NiAg7Al8 in Pm-3m | PET-OMat-S (machine-learned potential) (remark: doubtful: the cell and its end members may not have kept one structure) | E_mix (ref. NiAl and AgAl, both Pm-3m): 15.24 meV per atom
stannite copper zinc germanium selenide in I-42m | MN15 (remark: doubtful) | calculated largest spacing between adjacent energy levels near the Fermi level: 2.401 eV [experiment: Cu2ZnGeSe4 (I-4): band gap = 1.38 eV (powder, diffuse reflectance)]
MgAg5Ga6 in C2/m, neutral Mg-on-Ga antisite (site 2 of 2), 36-atom cell, from the pure elements | DFT (PBEsol) | formation energy: -0.29 eV
Nb3Au2 in I4/mmm, Mn_Au center, substitution level 1/10 | DFT (PBEsol) | average DOS within approximately ±0.4 eV of the Fermi level: 0.731 states/eV per atom | spin polarisation of the electronic states near the Fermi level: -7.38 % | total magnetization of the cell: 3.198 μB | largest on-site spin moment: 3.185 μB
MgPb7Se4S4 in Cm | DFT (PBEsol) | atomic volume: 26.1 A^3/atom
Pd6Cu2Ge in P-62m, (10-10) slab, 12.5 Å thick layer | hybrid DFT (HSE06) | average DOS within approximately ±0.2 eV of the Fermi level: 0.267 states/eV per atom
SnSe5 in C2/m, Si_Sn center, substitution level 1/6 | r2SCAN+D3(BJ) | substitutional energy: 0.18 eV
RbScSe2O6 in P6_3mc, V_O^{0} center (3-fold site), 40-atom supercell, referenced to the pure elements | MACE-MPA-0 (machine-learned potential) | formation energy: 2.92 eV